Benchmark for NaAgC5O5·2H2O (Pbcm)

Volume
- calculated, r2SCAN+rVV10: 10.42 Å³/atom
- expt.: 11.14 Å³/atom (293 K, diffraction)